Simulation summary

With HSE06, we obtain for CHfMoN in P31m, #157 a calculated band gap E<sub>g</sub> of 0.00 eV.
Calculations on F<sub>4</sub>N<sub>2</sub>Nb in P-1, #2 with HSE06+D3(BJ) yield a calculated band gap E<sub>g</sub> of 0.00 eV.
Calculations on NbO<sub>4</sub>Tl in P2/c, #13 with GW (G0W0@HSE06) yield a calculated band gap E<sub>g</sub> of 3.97 eV.
Calculations on NaMgIrH6 in F-43m with HSE06 yield a calculated band gap E<sub>g</sub> of 4.74 eV.
Calculations on AgAu<sub>2</sub>Sn<sub>2</sub> in P3m1, #156 (constrained to the Pd<sub>2</sub>AgSn<sub>2</sub> lattice) with LAK yield a calculated band gap E<sub>g</sub> of 0.00 eV.
With HSE06, we obtain for NaCl-type silicon monotelluride a calculated band gap E<sub>g</sub> of 0.00 eV. As measured, SiTe (amorphous) has an optical gap of 1.24 eV (mobility edge to mobility edge transition, pump-probe reflectivity).
With HSE06, we obtain for F<sub>6</sub>MnPb in R-3m, #166 a calculated band gap E<sub>g</sub> of 4.43 eV.
With HSE06, we obtain for wulfenite (lead(II) molybdate) in I4<sub>1</sub>/a, #88 a calculated band gap E<sub>g</sub> of 3.74 eV.
With HSE06, we obtain for OS<sub>7</sub>Si<sub>4</sub> in P1, #1 (constrained to the Ge<sub>4</sub>S<sub>7</sub>O lattice) a calculated band gap E<sub>g</sub> of 3.66 eV.
Calculations on silicon ditelluride (SiTe<sub>2</sub>) in Ibam, #72 (+0.75% (001) biaxial strain) with vdW-DF3-opt1 yield a calculated band gap E<sub>g</sub> of 0.00 eV.
Calculations on AsNiSc<sub>2</sub> in Amm2, #38 (-3% biaxial strain in (001), no Poisson relaxation) with LDA yield a calculated band gap E<sub>g</sub> of 0.00 eV.
With HSE06, we obtain for FeInRh<sub>2</sub> in P4/mmm, #123 (-1.5% axial strain in the [100] direction) a calculated band gap E<sub>g</sub> of 0.00 eV.
With HSE06, we obtain for NaScBi2O6 in R3 (-1.5% biaxial strain in the (0001) plane) a calculated band gap E<sub>g</sub> of 1.88 eV.
With PBEsol+DMFT, we obtain for ilmenite NiTiO3 in R-3 (-1% uniaxial strain along [0001]) (remark: not the ground state) a calculated band gap E<sub>g</sub> of 3.27 eV.
With PBEsol+SOC, we obtain for dimanganese phosphide (Mn<sub>2</sub>P) in P4/nmm, #129 (remark: not the ground state) a calculated band gap E<sub>g</sub> of 0.00 eV. As measured, Mn2P (P-62m) has a band gap of 0 eV (a metal, no gap).
Calculations on Cd<sub>2</sub>GeSe<sub>4</sub> in I-42m, #121 (+1.6% (001) biaxial strain) with HSE06 yield a calculated band gap E<sub>g</sub> of 2.27 eV.
With DD-r²SCANH, we obtain for MgCdB4C4 in P2/m a calculated band gap E<sub>g</sub> of 1.50 eV.
Calculations on AgIn<sub>2</sub>Li in Fm-3m, #225 with HSE06 yield a calculated band gap E<sub>g</sub> of 0.00 eV.
Calculations on N<sub>2</sub>SrZr in R-3m, #166 with HSE06 yield a calculated band gap E<sub>g</sub> of 1.14 eV.
With LAK, we obtain for BaCuSiGe2 in I4mm a calculated band gap E<sub>g</sub> of 0.00 eV.
Calculations on Nb<sub>3</sub>Rh in Pm-3n, #223 (+1.5% (001) biaxial strain) with HSE12+SOC yield a calculated band gap E<sub>g</sub> of 0.00 eV. In the lab, unstrained Nb3Rh (A15, Pm-3n) shows a band gap of 0 eV (a metal, no gap).
With HSE06, we obtain for Ta2Li in P21/m (at 10 GPa) a calculated band gap E<sub>g</sub> of 0.00 eV.
With rev-vdW-DF2, we obtain for RhTa in P4/mmm, #123 a calculated band gap E<sub>g</sub> of 0.00 eV. Measurements on RhTa (phase not stated) find a band gap of 0 eV (a metal, no gap).
Calculations on T′-type La326 with HSE06 yield a calculated band gap E<sub>g</sub> of 0.00 eV.
Calculations on Zr3Ru3Ir3Al2In in Imm2 with HSE06 yield a calculated band gap E<sub>g</sub> of 0.44 eV.
With DD-RSH-CAM, we obtain for HfN<sub>4</sub>Se<sub>2</sub>Zr<sub>3</sub> in Cm, #8 a calculated band gap E<sub>g</sub> of 1.25 eV.
Calculations on MgCaO2 in R-3m with r²SCANh yield a calculated band gap E<sub>g</sub> of 5.92 eV.
With HSE06, we obtain for sodium metaaluminate (NaAlO<sub>2</sub>) in I-42d, #122 a calculated band gap E<sub>g</sub> of 5.84 eV.
With r²SCAN, we obtain for C<sub>2</sub>Zr<sub>3</sub> in P-3m1, #164 (+1.5% biaxial strain in (11-20), no Poisson relaxation) a calculated band gap E<sub>g</sub> of 0.00 eV.
With r²SCAN+SOC, we obtain for Al<sub>6</sub>As<sub>3</sub>N<sub>2</sub>P in P3m1, #156 (constrained to the Ga<sub>6</sub>N<sub>2</sub>PAs<sub>3</sub> lattice) a calculated band gap E<sub>g</sub> of 0.00 eV.
Calculations on CoRh2Au in I-4m2 with WC yield a calculated band gap E<sub>g</sub> of 0.00 eV.
With r²SCAN+SOC, we obtain for CuHLi in P4/mmm, #123 (constrained to the LiPdH lattice) a calculated band gap E<sub>g</sub> of 0.00 eV.